Task: estimate the GGA-PBE result for YLaCl6 (P-6) (+1% biaxial strain in the (0001) plane).
Answer: energy relative to the unstrained cell 0.492 meV/atom and mean in-plane stress, positive in tension 0.296 GPa

Task: estimate the GGA-PBEsol result for a sheet of Hf2ZrS3Se3 (+2% uniaxial strain along a shortest lattice vector, other dimensions held) (remark: doubtful).
Answer: mean electron effective mass 0.40 electron masses

Task: estimate the GW (G0W0 from PBE) result for ordered Sn0.5Si0.5C (P3m1) (-2.25% (0001) biaxial strain, out-of-plane dimension fixed).
Answer: theoretical smallest direct gap 3.062 eV

Task: estimate the optB86b-vdW result for MgSeSnTe (P4/mmm) (uniaxial strain ∥ [110]: -1.5%).
Answer: theoretical band gap 0.00 eV

Task: estimate the GGA-PBEsol result for Sn2HfZrO6 (R3m).
Answer: theoretical smallest direct gap 2.630 eV

Q: What does r2SCAN+D3(BJ)-ATM give for Nb3O8W (C2/m) ((001) in-plane biaxial strain of -2.25%)?
A: The density of states within about 0.4 eV of the Fermi level is 0.400 states/eV per atom.

Task: estimate the r²SCAN result for szomolnokite (H2FeSO5) (C2/c) (+0.75% shear strain between [100] and [010]) (remark: not the ground state).
Answer: largest spin moment on one atom 3.678 μB, energy relative to the unstrained cell 0.074 meV/atom and shear stress 0.198 GPa

Q: What does PBE+U give for F11Hf2KMn (P-1)?
A: The lattice constant a is 5.841 Å, the lattice constant b is 5.895 Å and the lattice constant c is 7.786 Å.

Task: estimate the r²SCAN result for CdPb3S6Sn2 (Cmmm) (+1.5% (100) biaxial strain, out-of-plane dimension fixed).
Answer: energy relative to the unstrained cell 4.621 meV/atom and mean in-plane stress, positive in tension 1.960 GPa

In the lab, CuBr (F-43m) shows a hole mass of 1.4 m_e (from emission band temperature shift, exciton-electron collision emission).
Task: estimate the r²SCAN result for γ-copper(I) bromide.
Answer: hole mass (harmonic mean over directions) 0.640 m_e

Q: What does rSCAN give for a sheet of Pt3SeS5 (+1.5% biaxial strain in its plane)?
A: The theoretical smallest direct gap is 1.997 eV.

Q: What does GGA-PBEsol give for In2O7SiSn (Cm)?
A: The mean distance from the Sn site to its 4 nearest neighbours is 1.968 Å.

Q: What does HSE06@PBE give for thortveitite-type Mg2As2O7 (C2/m)?
A: The theoretical band gap is 5.41 eV.

Q: What does EAM (force field) give for Co2Fe5Pd2Pt (Amm2) (remark: doubtful: it relaxed to a cell whose proportions differ from the given one's by over 8%)?
A: The bulk modulus is 192 GPa.

In experiments on CsCoCl3 (P63/mmc), the ordered moment is 3.11 μB (for Co, extrapolated to 0 K, by neutron diffraction, on a single crystal).
Task: estimate the GGA-PBE result for CsCoCl3 (P63/mmc).
Answer: density of states within about 0.2 eV of the Fermi level 0.755 states/eV per atom, spin polarisation near the Fermi level -99.91 % and largest spin moment on one atom 2.479 μB

Task: estimate the r²SCAN result for BIn2P3 (P3m1).
Answer: volume 21.0 Å³ per atom